Task: estimate the DFT-PBEsol result for Bi1 I1 O2 Sr1 [Cmcm, No. 63].
Answer: unit cell dimension a 5.859 Å, lattice constant b 13.40 Å, unit cell dimension c 5.743 Å, density 6.712 g cm⁻³, average distance from each atom to its closest neighbor 2.530 Å and minimum first-shell distance around I 3.510 Å
When it is measured, a = 5.872, b = 13.534, c = 5.736 Å (diffraction, on the paper's own axes).

Task: estimate the PBE+U result for Co3 Cu4 O8 Sb1 [R-3m, No. 166].
Answer: unit cell dimension a 6.257 Å and unit cell dimension c 17.24 Å

Task: estimate the DFT-PBEsol result for α-Cr2O3 ((0001) in-plane biaxial strain of -0.5%).
Answer: unit cell dimension a 4.830 Å, unit cell dimension c 13.82 Å, density 5.424 g cm⁻³, average distance from each atom to its closest neighbor 1.938 Å, minimum first-shell distance around O 1.938 Å and distance from O to its farthest first-shell neighbor 1.999 Å
In experiments on unstrained Cr2O3 (corundum, R-3c), the density is 5.21 g/cm³. In experiments on unstrained Cr2O3 (hexagonal, R-3c), a = 4.954 Å.

Task: estimate the DFT (r2SCAN) result for C1 Ca4 I4 [I4/mmm, No. 139] (pressure: 3 GPa).
Answer: unit cell dimension a 5.291 Å, unit cell dimension c 17.87 Å, density 4.514 g cm⁻³, average distance from each atom to its closest neighbor 2.882 Å, minimum first-shell distance around I 3.228 Å and distance from I to its farthest first-shell neighbor 3.265 Å

Task: estimate the PBE+D3(BJ) result for Au1 Cl4 Sc1 [C2/m, No. 12] (pressure: 3 GPa).
Answer: unit cell dimension a 11.11 Å, lattice constant b 3.669 Å, unit cell dimension c 6.666 Å, density 4.755 g cm⁻³, average distance from each atom to its closest neighbor 2.508 Å and minimum first-shell distance around Cl 2.482 Å

Q: What does DFT-PBEsol give for zeta-Fe2N-type W2C?
A: The unit cell dimension a is 4.709 Å, the lattice constant b is 6.048 Å, the unit cell dimension c is 5.183 Å, the density is 17.09 g cm⁻³, the average distance from each atom to its closest neighbor is 2.096 Å and the minimum first-shell distance around C is 2.096 Å.
As measured, it has a = 4.719, b = 6.017, c = 5.181 Å (single crystal, single-crystal X-ray diffraction, on the paper's own axes). As measured, W2C (phase not stated) has a density of 17.2 g/cm³ (298 K).

Task: estimate the rev-vdW-DF2 result for As2 Cr1 Ni1 Se6 [C2, No. 5].
Answer: unit cell dimension a 6.462 Å, lattice constant b 11.19 Å, unit cell dimension c 6.421 Å, density 5.551 g cm⁻³, average distance from each atom to its closest neighbor 2.455 Å and interaxial angle β in the conventional cell 108.9 °

Task: estimate the PBE+U result for F8 Li5 Mn1 [Cmmm, No. 65].
Answer: unit cell dimension a 5.669 Å, lattice constant b 8.930 Å and unit cell dimension c 5.802 Å

Q: What does DFT-PBE give for SiC4 [R3m] (+1% biaxial strain in the (0001) plane)?
A: The unit cell dimension a is 2.805 Å, the unit cell dimension c is 34.12 Å, the density is 3.264 g cm⁻³, the average distance from each atom to its closest neighbor is 1.622 Å, the minimum first-shell distance around C is 1.527 Å and the distance from C to its farthest first-shell neighbor is 1.858 Å.

Q: What does DFT-PBEsol give for ordered Sc0.25In0.75N [P3m1, No. 156] ((0001) in-plane biaxial strain of +1.6%)?
A: The unit cell dimension a is 3.585 Å, the unit cell dimension c is 10.98 Å, the density is 6.049 g cm⁻³, the average distance from each atom to its closest neighbor is 2.139 Å, the minimum first-shell distance around N is 2.083 Å and the distance from N to its farthest first-shell neighbor is 2.179 Å.

Task: estimate the DFT-PBE result for Ni7 Pd1 Si4 [P-3m1, No. 164] (pressure: 5 GPa).
Answer: unit cell dimension a 3.905 Å, unit cell dimension c 10.16 Å, density 7.792 g cm⁻³, average distance from each atom to its closest neighbor 2.336 Å and ⟨d⟩ from the Pd site to its 14 NNs 2.657 Å

Q: What does DFT-PBE give for Al1 Ga5 N6 [R3, No. 146]?
A: The unit cell dimension a is 5.547 Å, the unit cell dimension c is 15.63 Å, the density is 5.498 g cm⁻³ and the average distance from each atom to its closest neighbor is 1.940 Å.

Q: What does PBE+U give for Ag1 F6 Fe1 Rb2 [I4/mmm, No. 139]?
A: The unit cell dimension a is 6.239 Å and the unit cell dimension c is 8.806 Å.

Task: estimate the DFT-PBEsol result for orthorhombic ZnCl2.
Answer: unit cell dimension a 6.381 Å, lattice constant b 7.813 Å, unit cell dimension c 6.102 Å, density 2.975 g cm⁻³, average distance from each atom to its closest neighbor 2.264 Å and minimum first-shell distance around Zn 2.263 Å
Experimentally, it has a = 6.443, b = 7.693, c = 6.125 Å (X-ray diffraction, on the paper's own axes) and a density of 2.98 g/cm³ (δ, calculated from lattice parameters).

Task: estimate the DFT-PBE result for Ti4AlN3 MAX phase.
Answer: unit cell dimension a 2.993 Å, unit cell dimension c 23.47 Å, density 4.752 g cm⁻³ and average distance from each atom to its closest neighbor 2.186 Å
Measurements on it find a = 2.99, c = 23.38 Å (hexagonal, 298 K) and a density of 4.7 g/cm³ (413 MAX phase).

Q: What does DFT (r2SCAN) give for Cu1 O6 Sc1 Ti2 [I-42m, No. 121]?
A: The unit cell dimension a is 5.242 Å, the unit cell dimension c is 7.652 Å, the density is 4.742 g cm⁻³ and the average distance from each atom to its closest neighbor is 2.005 Å.